Simulation summary

We ran r2SCAN meta-GGA on Ba2HfTaO6 (space group Fm-3m) (remark: without LO-TO splitting) and found that its highest zone-center phonon is 775 cm-1.
We ran r2SCAN meta-GGA on Pd2AuCu (space group P4/mmm) (remark: without LO-TO splitting) and found that its highest zone-center phonon is 211 cm-1.
We ran DFT (PBEsol) on C40 NbGe2 (remark: without LO-TO splitting) and found that its highest zone-center phonon is 265 cm-1.
As measured, unstrained BP (zinc blende, F-43m) has a highest zone-centre phonon of 794 cm⁻¹ (300 K, Raman scattering). We ran r2SCAN meta-GGA on wurtzite BP (space group P6_3mc) (under biaxial strain of +1.5% in the (11-20) plane) (remark: without LO-TO splitting) and found that its highest zone-center phonon is 804 cm-1.
When Zn3Cd2In2S8 (space group F222) (under biaxial strain of -2.4% in the (001) plane) is calculated with PET-OMat-S+D3(BJ) (machine-learned potential) (remark: without LO-TO splitting), the highest zone-center phonon is 337 cm-1.
When A15 Mo3Sn is calculated with CHGNet 0.3.0 (machine-learned potential) (remark: without LO-TO splitting), the highest zone-center phonon is 168 cm-1.
When Pb2SrS3 (space group Immm) (with the lattice vectors of Ba2SrS3) is calculated with HSE06 hybrid DFT (remark: without LO-TO splitting), the highest zone-center phonon is 178 cm-1.
We ran DFT (PBEsol) on Hg2AgAlTe4 (space group I-42m) (remark: without LO-TO splitting) and found that its highest zone-center phonon is 293 cm-1.
Experiment gives ZnSiP2 (I-42d) a highest zone-centre phonon of 494 cm⁻¹ (optical phonon spectroscopy). When chalcopyrite-type ZnSiP2 is calculated with DFT (PBEsol) (remark: without LO-TO splitting), the highest zone-center phonon is 483 cm-1.
When Cd3Te2Cl2 (space group I2_13) is calculated with PBE0-1/3+SOC (remark: without LO-TO splitting), the highest zone-center phonon is 195 cm-1.
When K2SnH6 (space group P-3m1) is calculated with PET-OMat-S+D3(BJ) (machine-learned potential) (remark: without LO-TO splitting), the highest zone-center phonon is 1546 cm-1.
When A15 V3Pt (space group Pm-3n) is calculated with MEAM (force field) (remark: without LO-TO splitting), the highest zone-center phonon is 269 cm-1.
When K2YbCl4 (space group I4/mmm) is calculated with r2SCAN meta-GGA (remark: without LO-TO splitting), the highest zone-center phonon is 272 cm-1.
When B4PAsSb2 (space group Pmm2) (at 12 GPa) is calculated with DFT (PBEsol) (remark: without LO-TO splitting), the highest zone-center phonon is 759 cm-1.
When Ga2Al4PNAs4 (space group Cm) (under +1.5% shear between [001] and [010]) is calculated with PET-MAD-S 1.6 (machine-learned potential) (remark: without LO-TO splitting), the highest zone-center phonon is 593 cm-1.
When SrAu2O2 (space group I41/amd) is calculated with SevenNet-l3i5 (machine-learned potential) (remark: without LO-TO splitting), the highest zone-center phonon is 522 cm-1.
We ran rVV10 on Sn2HfSiO6 (space group R3) (under biaxial strain of -1% in the (0001) plane) (remark: without LO-TO splitting) and found that its highest zone-center phonon is 680 cm-1.
When SnSi3CGe3 (space group Amm2) is calculated with DFT (PBEsol) (remark: without LO-TO splitting), the highest zone-center phonon is 640 cm-1.
When TiSn (space group P6_3/mmc) is calculated with r2SCAN meta-GGA (remark: without LO-TO splitting), the highest zone-center phonon is 261 cm-1.
When K2SnSe3 (space group P-1) (under biaxial strain of -1% in the (001) plane) is calculated with r2SCAN meta-GGA (remark: without LO-TO splitting), the highest zone-center phonon is 267 cm-1.
When Ta6As5P (space group P-62m) is calculated with DFT (PBEsol) (remark: without LO-TO splitting), the highest zone-center phonon is 360 cm-1.
We ran DFT (PBEsol) on TiCr3 (space group Immm) (remark: without LO-TO splitting) and found that its highest zone-center phonon is 355 cm-1.
We ran PET-OMAD-S (machine-learned potential) on RhAl7 (space group P4/mmm) (remark: without LO-TO splitting) and found that its highest zone-center phonon is 343 cm-1.
We ran DFT (PBEsol) on Mg2SeTe (space group R-3m) (at p = 4 GPa) (remark: without LO-TO splitting) and found that its highest zone-center phonon is 323 cm-1.